Benchmark for LiAlTe2 (P3m1)

Lattice constant c. Calculations give 7.42 Å with DFT-r2SCAN. Experiment gives 7.096 Å (single crystal, single-crystal X-ray diffraction).

Lattice constant a. Calculations give 4.069 Å with DFT-r2SCAN. In the lab it is 4.481 Å (single crystal, single-crystal X-ray diffraction).